{"formula": "Tl2AlCr2Se6", "sg": "C2/m", "xc": "r2SCAN", "site moments (Al) [μB]": 0.04, "site moments (Cr) [μB]": 2.89}
{"formula": "K2La2PaSe6", "sg": "C2/m", "xc": "r2SCAN+rVV10 shifted to the HSE06 gap", "theoretical onset above band gap [eV]": 0.01, "onset of direct absorption at 10 per μm [eV]": 4.32, "direct absorption at 589 nm [per μm]": 0.00, "efficiency of an ideal solar cell 0.5 μm thick by direct absorption [%]": 13.5}
{"formula": "Cs3CuCl4", "sg": "Pmn21", "xc": "r2SCAN+rVV10", "mean Bader charge (Cs) [e]": 0.86, "mean Bader charge (Cu) [e]": 0.57, "mean Bader charge (Cl) [e]": -0.78}
{"formula": "fransoletite (Ca3Be2(HPO4)2(PO4)2·4H2O)", "xc": "r2SCAN", "volume [Å³/atom]": 9.9, "expt.": "volume = 9.96 Å³/atom (diffraction)"}
{"formula": "C13H12BrCl2NO5", "sg": "P-1", "xc": "r2SCAN+rVV10", "electrons per atom (filled shells, C 2p)": 2.5, "band centre from the valence band top (filled shells, C 2p) [eV]": -5.25, "electrons per atom (filled shells, H 1s)": 0.7, "band centre from the valence band top (filled shells, H 1s) [eV]": -5.33, "electrons per atom (filled shells, O 2p)": 4.3, "band centre from the valence band top (filled shells, O 2p) [eV]": -4.14}
{"formula": "SrAuZnSn2", "sg": "I-4m2", "xc": "r2SCAN", "density [g/cm³]": 7.82}
{"formula": "Cs4Y3UTe8", "sg": "R-3m", "xc": "r2SCAN+rVV10", "magnetisation [T]": 0.055}
{"formula": "CsCeCuI6", "sg": "C2", "xc": "r2SCAN+rVV10", "mean Bader charge (Cs) [e]": 0.84, "mean Bader charge (Ce) [e]": 1.85, "mean Bader charge (Cu) [e]": 0.41, "mean Bader charge (I) [e]": -0.52}
{"formula": "Zr3RuIr2", "sg": "Cmmm", "xc": "r2SCAN", "unscreened plasma energy of free electrons [eV]": 5.72, "least unscreened plasma energy over polarisations [eV]": 4.64, "lowest plasmon [eV]": 11.93, "sunlight absorbed by an opaque piece [%]": 41, "daylight through a 10 nm film [%]": 22, "width of hyperbolic range [eV]": 0.00}
{"formula": "Sc2Fe6Ge3", "sg": "P-62m", "xc": "r2SCAN", "states at the Fermi level per eV per atom of its element (Sc 3d)": 0.67, "states at the Fermi level per eV per atom of its element (Fe 3d)": 0.60, "states at the Fermi level per eV per atom of its element (Ge 4s)": 0.017, "states at the Fermi level per eV per atom of its element (Ge 4p)": 0.28}
{"formula": "Y5Co2Rh", "sg": "I4/mcm", "xc": "r2SCAN", "states at the Fermi level [per eV per atom]": 0.81}
{"formula": "Zr4PN3", "sg": "P63/mmc", "xc": "r2SCAN", "plasma frequency [eV]": 2.84, "rms Fermi velocity [×10⁵ m/s]": 4.76, "resistivity times mean free path [×10⁻¹⁶ Ω m²]": 31.0, "lowest plasma frequency [eV]": 2.80, "highest plasma frequency [eV]": 2.86, "resistivity times mean free path along best axis [×10⁻¹⁶ Ω m²]": 29.7}